With r²SCAN, we obtain for a neutral O vacancy in TaO(AsO4) (P212121) (O-rich) a defect formation energy of 2.29 eV.
Calculations on the (0001) surface plane of K$_4$BeP$_2$ (R-3m) with r²SCAN+rVV10 yield a surface energy of 0.25 J/m².
Calculations on diamond NV⁻ (side Si, strain ε = (0, 0, +1)%, ¹³C abundance 0.8%, ²⁹Si abundance 7%) with VASP (PBE) and PyCCE yield a contact coupling a of ¹³C at C1 of 105 MHz, a nuclear memories per centre of 0.285 and a Ramsey time T2* of 2.95 µs.
Calculations on La2Pt2Pb (P4/mbm) with r²SCAN yield an energy of formation of -1.16 eV per atom.
With r²SCAN, we obtain for RhCu$_2$Be$_2$ (P4/mmm) a volume of 10.4 Å³ per atom.
With r²SCAN+rVV10, we obtain for C15 NaPt$_2$ (Fd-3m) an energy of formation of -0.38 eV per atom.
Calculations on the (101) surface plane of NdNiSn (Pnma) with RPBE yield an adsorption energy of H by RPBE of -0.68 eV, an adsorption energy of CH3 by RPBE of 0.38 eV and an adsorption energy of H less that of CH3 by RPBE of -1.06 eV.
With r²SCAN, we obtain for Na$_3$IrF$_6$ (P2$_1$/c) an energy of formation of -2.47 eV per atom.
Calculations on orthorhombic GeS (Pnma) with vdW-DF3-opt2 yield a volume of 20.7 Å³ per atom. Measurements on GeS (Pnma) find a volume of 20.48 Å³/atom (diffraction).
Calculations on the (11-23) surface plane of LaPdGe (P6$_3$/mmc) with r²SCAN yield a surface energy of 1.12 J/m².
With r²SCAN+rVV10, we obtain for InZrF$_7$ (P2$_1$) an energy of formation of -3.48 eV per atom.
With r²SCAN, we obtain for Ca$_3$MgV$_2$O$_9$ (P-3c1) a net moment of 0.00 μB per atom.